First-principles data

Calculations on cubic Cu3AsS4 (space group P-43m, No. 215) (+2% biaxial strain parallel to (111)) with BEEF-vdW yield a volume per atom of 19.7 Å^3/atom. As measured, unstrained Cu3AsS4 (Pmn21) has a volume of 18.46 Å³/atom (diffraction).
With GGA-PBEsol, we obtain for orthorhombic Hf3TiPt6 (space group Amm2, No. 38) a volume per atom of 16.8 Å^3/atom.
With r²SCAN, we obtain for tetragonal MgAg2F8 (space group I422, No. 97) a volume per atom of 12.7 Å^3/atom.
Calculations on tetragonal CaNi2Sb2 (space group P4/nmm, No. 129) with PET-OMat-S (machine-learned potential) yield a volume per atom of 20.1 Å^3/atom.
Calculations on rhombohedral LiLa2FeO6 (space group R-3, No. 148) (-2% biaxial strain parallel to (11-20)) with GGA-PBEsol (remark: not the ground state) yield a volume per atom of 10.7 Å^3/atom.
With GGA-PBEsol, we obtain for trigonal Rh3Zn2Bi (space group P-3m1, No. 164) a volume per atom of 15.1 Å^3/atom.
With r²SCAN, we obtain for monoclinic Mn2TiS4 (space group Cm, No. 8) (+1.6% biaxial strain parallel to (001)) a volume per atom of 19.0 Å^3/atom.
Calculations on orthorhombic Ti2Pt3 (space group Cmcm, No. 63) with GGA-PBEsol yield a volume per atom of 15.3 Å^3/atom.
With SevenNet-0 (machine-learned potential), we obtain for cubic Ca2ScNbO6 (space group Fm-3m, No. 225) a volume per atom of 13.2 Å^3/atom.
With BEEF-vdW, we obtain for triclinic CsPH (space group P1, No. 1) a volume per atom of 34.5 Å^3/atom.
With GGA-PBEsol, we obtain for L10 FePd a volume per atom of 13.2 Å^3/atom.
Calculations on rhombohedral CaTiCl6 (space group R-3m, No. 166) with r²SCAN yield a volume per atom of 34.9 Å^3/atom.
Calculations on monoclinic HfTaSnS6 (space group Cm, No. 8) with rVV10 yield a volume per atom of 22.5 Å^3/atom.
Calculations on rhombohedral HfZr7C4N (space group R3m, No. 160) with GGA-PBEsol yield a volume per atom of 15.3 Å^3/atom.
Calculations on orthorhombic Hg3MgS2Se2 (space group Cmm2, No. 35) with HSE yield a volume per atom of 26.9 Å^3/atom.
Calculations on tetragonal Mg3BN3 (space group P4/mmm, No. 123) (+2% biaxial strain parallel to (001)) with r²SCAN yield a volume per atom of 11.0 Å^3/atom. When unstrained Mg3BN3 (P63/mmc) is measured, the volume is 12.46 Å³/atom (diffraction).
Calculations on tetragonal CeRuBiO (space group P4/nmm, No. 129) with GGA-PBEsol yield a volume per atom of 18.9 Å^3/atom.
With GGA-PBEsol, we obtain for hexagonal In2CN2O2 (space group P63/mmc, No. 194) a volume per atom of 12.5 Å^3/atom.
Calculations on tetragonal YRh2B2C (space group I4/mmm, No. 139) (P = 10 GPa) with r²SCAN yield a volume per atom of 11.7 Å^3/atom.
With PET-OMat-S (machine-learned potential), we obtain for monoclinic Ba2Au2Te2Se (space group C2/m, No. 12) a volume per atom of 36.3 Å^3/atom.
Calculations on Pt3AgCu4 (space group Pmm2) with PET-MAD-S 1.6 (machine-learned potential) yield a volume per atom of 13.9 Å^3/atom.
Calculations on tetragonal K2UO4 (space group I4/mmm, No. 139) (+1% biaxial strain parallel to (100)) with MACE-MPA-0 (machine-learned potential) yield a volume per atom of 18.7 Å^3/atom. Experiment gives unstrained K2UO4 (I4/mmm) a volume of 17.62 Å³/atom (diffraction).
With GAM, we obtain for Ba3Sr3Pb2SiGe3 (space group C2) a volume per atom of 36.4 Å^3/atom.
With PET-OMat-S (machine-learned potential), we obtain for orthorhombic Ru4Co2MnNi (space group Amm2, No. 38) a volume per atom of 12.2 Å^3/atom.